Calculated properties

WS2 [P63/mmc], +1% biaxial strain in the (0001) plane by DFT (LDA) (remark: without LO-TO splitting) -> highest phonon wavenumber at q = 0 (without LO–TO splitting) 438 cm-1 [lab value: unstrained WS2 (P63/mmc): highest zone-centre phonon 438.3 cm⁻¹ (powder, 300 K, infrared reflectance)]
Ag5CuIn2 [Pmm2] by DFT-PBEsol -> ΔEf 0.0 eV atom⁻¹